Calculated properties

formula; symmetry; case; method; remark; result; experiment
Heusler Rh₂MnSi; -; -; PET-OMat-S (machine-learned potential); -; "Voigt–Reuss–Hill shear modulus 26.66 GPa; VRH-averaged elastic modulus E 76.62 GPa; C11 206.5 GPa; C12 200.9 GPa; C44 75.93 GPa; polycrystalline Poisson's ratio ν (Hill average) 0.437"; -
magnesium scandium aluminum oxide (MgScAlO₄); R3m; +0.8% [112̄0] uniaxial strain; rigid-ion Morse (force field); -; atomic volume 10.8 Å^3/atom; -
titanium hafnium aluminum carbide (Ti₃Hf₃Al₂C₄); P3̄m1; -; PBEsol; -; electronic density of states near the Fermi level (within about 0.4 eV) 0.287 states/eV per atom; -
barium bismuth antimonide (Ba₄BiSb); I4mm; -1% (001) biaxial strain; r2SCAN; doubtful; electronic density of states near the Fermi level (within about 0.2 eV) 0.450 states/eV per atom; -
SiSn; P6₃mc; initial space group P63mc, form 1; GFN1-xTB (tight binding); -; total energy with respect to the R3m structure 4.47 meV atom⁻¹; -
2H-WSe2; P63/mmc; at 6 GPa; PBE+D3(BJ); -; atomic volume 18.3 Å^3/atom; WSe2 (P63/mmc) at ambient pressure: volume 20.26 Å³/atom (diffraction)
GeSiN₂O; Cc; -; PBEsol+D3(BJ); doubtful: it includes the strain energy of another functional's geometry; total energy with respect to the Cm-ordered phase 11.68 meV atom⁻¹; -
Mo₂GaC MAX phase; P6₃/mmc; -; LDA; -; electronic density of states near the Fermi level (within about 0.2 eV) 0.562 states/eV per atom; -
indium aluminum sulfide (InAlS₃); C2/m; -; PBE; -; hole eff. mass (directional harmonic avg.) 0.357 mₑ; -
lead strontium titanium oxide (PbSrTi₂O₆); Amm2; -; MACE-MPA-0 (machine-learned potential); -; atomic volume 14.0 Å^3/atom; -
Ga₆Al₂NP₇; Pm; (100) biaxial strain, ε_∥ = +1.6%, ε_⊥ = 0; PBE; -; "⟨d_NN⟩ 2.298 Å; minimum first-shell distance around P 2.359 Å; longest P–neighbour distance in the first coordination sphere 2.469 Å"; -
Mo3Ru3P2; Pm; at 4 GPa; PBEsol; -; atomic volume 13.8 Å^3/atom; -
Mg-Tl-Al compound Mg₁₀TlAl; C2; -; PET-MAD-S 1.6 (machine-learned potential); -; min. optical phonon freq. at Γ (imag. as negative) 59.26 cm⁻¹; -
K₂Be₂AsBi; P6̄m2; -; PBEsol; -; atomic volume 25.6 Å^3/atom; -
B2 RuSi; -; +1% (001) biaxial strain; PBEsol; -; min. optical phonon freq. at Γ (imag. as negative) 227.5 cm⁻¹; -
titanium niobium carbide (TiNbC₂); P6₃mc; -; PET-OMat-S (machine-learned potential); without LO-TO splitting; highest optical phonon frequency at Γ 609 cm⁻¹; -
Sn₃PbS₂Se₂; -; freestanding sheet, biaxial strain ε_∥ = +4.5%; PBEsol; doubtful; IP 4.69 eV; -
Ga₂AlBN₄; Cm; -; PBE; doubtful; hole eff. mass (directional harmonic avg.) 0.658 mₑ; -
SnGe₂SiO₈; P3; -; HSE06@PBE; -; calculated VBM–CBM gap 4.77 eV; -
vacancy-ordered double perovskite Cs₂HfCl₆; -; -; PBEsol; -; atomic volume 30.6 Å^3/atom; -
Ga2Al2Sb3As; Fmm2; -; r2SCAN+D3(BJ); doubtful: it includes the strain energy of another functional's geometry; formation energy -0.29 eV atom⁻¹; -
cobalt selenide (CoSe); P6₃/mmc; -; PBEsol; -; formation energy -0.22 eV atom⁻¹; formation enthalpy -14.6 kcal/mol (298 K)
titanium germanide (TiGe₃); Pm3̄n; -; PBE; -; "theoretical density 6.357 g/cc; ⟨d_NN⟩ 2.665 Å; cell parameter a 5.178 Å; mean Ti-site bond distance (CN = 12) 2.895 Å"; -
cesium indium molybdenum sulfide (CsInMoS₄); F4̄3m; -; vdW-DF-cx; -; hole eff. mass (directional harmonic avg.) 0.988 mₑ; -